Ge2 Ni1 Pd1(100) surface (space group Pmn21), film thickness 3.5 Å
functional: GGA-PBE
E_vac − E_F: 4.74 eV

ordered Hf0.5Zr0.5O2 (space group P-4m2)
functional: HSE
computed width of the largest electronic gap close to E_F: 5.936 eV
computed HOMO-LUMO gap: 5.936 eV

Ag1 Cs1 O1 (space group I4/mmm), oxygen-site chlorine (Cl_O), substituted fraction x = 1/12
functional: r2SCAN+D4
remark: doubtful: it includes the strain energy of another functional's geometry
energy of substitution: 1.42 eV

Co1 Fe1 (space group R-3m)
functional: WC
mean density of states in a window of roughly ±0.2 eV centred on E_F: 1.442 states/eV per atom
average Fermi velocity: 2.605 10⁵ m/s
spin polarization P close to the Fermi level: -11.20 %
maximum spin magnetic moment on a single atom: 2.226 Bohr magnetons
expt.: Fe0.5Co0.5 (alloy): ordered moment = 2.9 μB (for Fe, neutron diffraction)

Al1 H6 La1(11-20) surface (space group R-3m), film thickness 9.7 Å
functional: GGA-PBE
remark: doubtful: it includes the strain energy of another functional's geometry
E_surf: 0.42 J m⁻²

Be2 C1 Ca1 S1(11-20) surface (space group P3m1), film thickness 5.1 Å
functional: GGA-PBE
average nearest-neighbor distance ⟨d_NN⟩: 1.943 angstrom
distance between the top and bottom atomic planes of the slab: 3.892 angstrom
shortest interatomic distance: 1.663 angstrom

Zr2InC MAX phase(10-10) surface, film thickness 14.4 Å
functional: r²SCAN
mean density of states in a window of roughly ±0.2 eV centred on E_F: 0.481 states/eV per atom

Bi1 Cu1 O1 Te1(100) surface (space group P4/nmm), film thickness 10.0 Å
functional: PBE+D3(BJ)
remark: doubtful
mean density of states in a window of roughly ±0.2 eV centred on E_F: 0.083 states/eV per atom

Ir1 Ni3 Si4 (space group Pm)
functional: GGA-PBE
formation energy per atom: -0.55 eV/atom

2H-SnS2 (space group P-3m1), two-dimensional structure, layer count 5
functional: PBE+D3(BJ)
computed lowest direct bandgap: 1.653 eV
expt.: bulk SnS2 (P-3m1): smallest direct gap = 2.88 eV (optical measurement)

ordered AlAs0.2Sb0.8 (space group R3m)
functional: r2SCAN+D3(BJ)
CBM effective mass: 0.16 m0

ordered Rb0.5K0.5LaMg2O4 (space group I4/mmm)
functional: GGA-PBEsol
remark: doubtful: the cell and its end members may not have kept one structure
energy of mixing ΔE_mix (reference states: KLaMg2O4 and RbLaMg2O4, both in space group P4/mmm): 2.474 meV/atom

Mo1 S2, molybdenum-site iron (Fe_Mo) in a sheet, substituted fraction x = 1/12
functional: PET-OMat-S (machine-learned potential)
energy of substitution: 2.50 eV

ordered Mg0.5Cd0.5B2H8 (space group Cmm2)
functional: r²SCAN
formation energy per atom: -0.13 eV/atom

TiAl (space group C2/m), (010) surface, 4.4 Å film
functional: r²SCAN
E_surf: 1.98 J m⁻²

As1 Fe1 S1(010) surface (space group P21/c), film thickness 14.0 Å
functional: HSE
remark: doubtful: the step to a band edge, which was taken from another method's bands, may not hold here
computed energy gap: 0.74 eV
expt.: bulk As1 Fe1 S1 (P21/c): band gap = 0.78 eV

ZB InP(110) surface, film thickness 22.8 Å
functional: MACE-MPA-0 (machine-learned potential)
E_surf: 0.57 J m⁻²
expt.: surface energy = 0.86 J/m² ((110) face, fracture surface energy)

Cd1 Mg1 Te3 Zn1 (space group P3m1), tellurium-site bismuth (Bi_Te) (next to 4 Cd), substituted fraction x = 1/18
functional: r²SCAN
a-axis lattice constant: 4.484 angstrom
lattice constant c: 22.46 angstrom
avg. dopant–NN distance (4 neighbors): 2.834 angstrom
relative change in volume per atom: 0.222 %

NbVO5 (space group Cm), (010) surface, 9.2 Å film
functional: HSE
computed lowest direct bandgap: 3.372 eV

β-Li5AlO4(010) surface, film thickness 12.8 Å
functional: TPSS
electron affinity χ: 1.35 eV

ordered Sn0.5Ge0.5O2, slab cut parallel to the (100) plane, t_film ≈ 10 Å, surface ∥ parent {110}_tet
functional: GGA-PBEsol
a-axis lattice constant: 3.060 angstrom
b: 6.562 angstrom
average nearest-neighbor distance ⟨d_NN⟩: 1.913 angstrom
vertical height h between the lowest and highest atoms: 9.148 angstrom

Hg1 Ti3 (space group Pm-3m), mercury-site cadmium (Cd_Hg), substituted fraction x = 1/8
functional: GGA-PBEsol
mean density of states in a window of roughly ±0.4 eV centred on E_F: 1.288 states/eV per atom

Cl2 Sr1, slab cut parallel to the (010) plane, film thickness ~13 Å
functional: LAK
ionization potential: 7.96 eV

ordered W0.5Mo0.5O3 (space group Pm), two-dimensional structure, thickness 1 layer
functional: PBE0@PBE
computed lowest direct bandgap: 4.448 eV

S4 Ta1 W1, tantalum-site lanthanum (La_Ta) in a sheet, substituted fraction x = 1/6
functional: MACE-MPA-0 (machine-learned potential)
energy of substitution: 0.60 eV

Ge1 Hf1 O4(100) surface (space group Cmmm), film thickness 9.7 Å
functional: LDA
E_surf: 1.32 J m⁻²

bcc V, neutral lattice vacancy (Vac_V), 32-atom supercell, referenced to the pure elements
functional: GGA-PBE
E_form: 2.38 eV
expt.: V (bcc, Im-3m): vacancy formation energy = 2.2 eV

ordered Sn0.5Ge0.25Si0.25O2 (space group Cmmm), neutral tin vacancy (V_Sn), 24-atom supercell, referenced to the pure elements
functional: PBE+D3
remark: doubtful: it includes the strain energy of another functional's geometry
E_form: 8.86 eV

C2 Ge1 Pb3(11-20) surface (space group P3m1), film thickness 8.0 Å
functional: GGA-PBEsol
remark: doubtful: it includes the strain energy of another functional's geometry
E_surf: 0.60 J m⁻²

ordered In0.5Ga0.5P (space group Cm)
functional: PBE+D3
remark: doubtful: it includes the strain energy of another functional's geometry
formation energy per atom: -0.37 eV/atom

ordered LiTa0.5Nb0.5O3 (space group Amm2)
functional: GGA-PBE
V/N: 14.4 Å3/atom

Cl5 Cs2 I1 Pb1 Sn1 (space group Pmmm)
functional: GGA-PBEsol
CBM effective mass: 0.25 m0